KNi(N2HS2)(CN)2 (P21/c): theory against experiment

Volume: calculated: r2SCAN+rVV10 16.92 Å³/atom | lab: 18.15 Å³/atom (diffraction)